tetragonal KHF₂
functional: LAK
cell volume per atom: 12.8 Å³ per atom
experiment: volume = 13.68 Å³/atom (diffraction)